First-principles data

Task: estimate the PBEsol result for MgYNO (#29).
Answer: min. optical phonon freq. at Γ (imag. as negative) 127.9 cm^-1

Task: estimate the revTPSS result for BaSb3 (#14).
Answer: conduction-band effective mass 0.35 m₀

Q: What does PET-OMat-S (machine-learned potential) give for LaTlSeTe (#187) (lattice parameters set to YTlSeTe values)?
A: The G_Hill is 19.43 GPa, the Hill-averaged Young's modulus is 51.21 GPa, the elastic stiffness coefficient c11 is 65.03 GPa, the elastic stiffness coefficient c12 is 34.00 GPa, the elastic stiffness coefficient c13 is 36.48 GPa and the elastic stiffness coefficient c33 is 80.19 GPa.

Task: estimate the r2SCAN result for MoNiCuAl (#99).
Answer: average DOS within approximately ±0.2 eV of the Fermi level 0.480 states/eV per atom and average vF 4.940 10⁵ m/s

Task: estimate the MS2 result for MgSc4Ir2 (#166).
Answer: computed energy band gap 0.00 eV

Q: What does LDA give for a nanosheet of ZrSnSe4 (-1% equibiaxial in-plane strain) (remark: doubtful)?
A: The workfunction is 6.10 eV.

Q: What does PBEsol give for Cu3Au-type MnPt3 (spin arrangement: tetrahedral)?
A: The computed energy band gap is 0.00 eV.

In experiments on C9H4Cl3IO (P-1) at ambient pressure, the volume is 15.76 Å³/atom (296 K, diffraction).
Q: What does r2SCAN+D3(BJ)-ATM give for C9H4Cl3IO (#2) (3 GPa)?
A: The V/N is 12.8 A^3/atom.

Q: What does rVV10 give for AsCl5 (#14)?
A: The min. optical phonon freq. at Γ (imag. as negative) is 27.12 cm^-1.

Q: What does r2SCAN give for BaCoZnAl (R3m) (+4.5% biaxial strain in the (11-20) plane)?
A: The a is 4.402 Å, the c is 17.98 Å, the theoretical density is 4.947 g/cm^3, the ⟨dNN⟩ is 2.675 Å, the shortest center-to-vertex distance in the Al coordination polyhedron is 2.457 Å and the distance from Al to its farthest first-shell neighbor is 2.615 Å.

Task: estimate the PET-MAD-S 1.6+D3(BJ) (machine-learned potential) result for Na2PdBr6 (R-3) (on the lattice of Na2PdCl6).
Answer: bulk elastic modulus 51 GPa

Task: estimate the r2SCAN result for NiPtOCl2 (#15).
Answer: theoretical density 6.133 g/cm^3, ⟨dNN⟩ 2.038 Å, a 8.645 Å, cell length b 9.024 Å, c 6.215 Å and interaxial angle β in the conventional cell 130.5 degrees

Task: estimate the rev-vdW-DF2 result for Pb5SnS5Te (#156) ((0001)-plane biaxial strain: -1%).
Answer: V/N 27.8 A^3/atom

Q: What does LDA give for Ir4Rh4Zn4Al3Ge (#111)?
A: The average DOS within approximately ±0.4 eV of the Fermi level is 0.241 states/eV per atom.

Task: estimate the WC result for InAl5AsSb5 (#156) (remark: doubtful: it includes the strain energy of another functional's geometry).
Answer: ΔHf -0.16 eV per atom

Task: estimate the r2SCAN result for IrCuCdGa (#119).
Answer: computed energy band gap 0.00 eV

Task: estimate the PBEsol result for V5CuCo4 (#123).
Answer: theoretical density 8.034 g/cm^3, ⟨dNN⟩ 2.492 Å, a 2.547 Å, c 17.65 Å and avg. NN distance at the Co site (13 neighbors) 2.582 Å

Task: estimate the PBEsol result for K2PuCl6 (#164) (remark: doubtful: the gap is so narrow that the bands may be inverted).
Answer: directionally averaged hole effective mass (harmonic mean) 4.526 m₀

As measured, CO2 (Pa-3) at ambient pressure has a volume of 14.82 Å³/atom (150 K, diffraction).
Q: What does r2SCAN+rVV10 give for CO2 phase III (4 GPa)?
A: The V/N is 11.0 A^3/atom.

Q: What does HSEsol give for Mo4PtNi (#6) (lattice parameters set to Ru4PtNi values)?
A: The computed energy band gap is 0.00 eV.

Task: estimate the WC result for Sr2CaB6O12 (#148) (lattice parameters set to Ba2CaB6O12 values).
Answer: directionally averaged hole effective mass (harmonic mean) 3.002 m₀

In the lab, C4H4GaI3N2 (P-1) shows a volume of 19.56 Å³/atom (123 K, diffraction).
Task: estimate the LDA result for C4H4GaI3N2 (#2).
Answer: V/N 17.9 A^3/atom

Q: What does r2SCAN give for ZrAl2N (Cmmm) (remark: doubtful)?
A: The average vF is 5.086 10⁵ m/s.

Task: estimate the PBEsol+SOC result for Pt2Si3 (#164).
Answer: average DOS within approximately ±0.2 eV of the Fermi level 0.428 states/eV per atom